Task: estimate the mBEEF result for rhombohedral ordered BaGa0.5Al0.5 [#160] (+4.5% biaxial strain in the (0001) plane).
Answer: volume 44 Å³ per atom

Q: What does PET-OMAD-S (machine-learned potential) give for Ga2Te3 [Cc]?
A: The volume is 31 Å³ per atom.

Task: estimate the r2SCAN+rVV10 result for orthorhombic Hf2NbIn [#65].
Answer: volume 21 Å³ per atom

Q: What does DFT (r2SCAN) give for Rb2PbCd2Te4 [C2/m]?
A: The volume is 38 Å³ per atom.

Q: What does SevenNet-0 (machine-learned potential) give for KAgTe [P63/mmc]?
A: The volume is 34 Å³ per atom.

Task: estimate the HSE12s+SOC result for triclinic W8NbMo [#2] (-3% biaxial strain in the (001) plane).
Answer: volume 15 Å³ per atom

Q: What does SevenNet-l3i5 (machine-learned potential) give for tetragonal WMoRu [#129]?
A: The volume is 15 Å³ per atom.

Q: What does hybrid DFT (HSE06) give for trigonal HfZrN [#156]?
A: The volume is 16 Å³ per atom.

Q: What does hybrid DFT (HSE06) give for cubic ZrPtGe [#216] (at 6 GPa)?
A: The volume is 19 Å³ per atom.
In experiments on ZrPtGe (Pnma) at ambient pressure, the volume is 16.91 Å³/atom (295 K, diffraction).

Q: What does DFT (r2SCAN) give for Cu2Ti [Cmcm]?
A: The volume is 13 Å³ per atom.

Q: What does r2SCAN+rVV10 give for tetragonal WCo3Al2 [#123]?
A: The volume is 12 Å³ per atom.

Q: What does r2SCAN+rVV10 give for cubic zinc oxide [#216] (-0.8% uniaxial strain along [110])?
A: The volume is 12 Å³ per atom.
In experiments on unstrained ZnO (P63mc), the volume is 11.90 Å³/atom (293 K, diffraction).

Task: estimate the SG4 result for tetragonal VNi2Al3 [#123].
Answer: volume 12 Å³ per atom

Q: What does r2SCAN+SOC give for orthorhombic Zr2Ta2SiGe [#74] (+2% biaxial strain in the (001) plane)?
A: The volume is 19 Å³ per atom.

Q: What does r2SCAN+SOC give for orthorhombic HfTaW2Si2 [#42]?
A: The volume is 16 Å³ per atom.

Task: estimate the DFT (PBEsol) result for hexagonal beryllium nitride (+2.4% biaxial strain in the (0001) plane).
Answer: volume 7 Å³ per atom
Measurements on unstrained Be3N2 (Ia-3) find a volume of 6.75 Å³/atom (diffraction).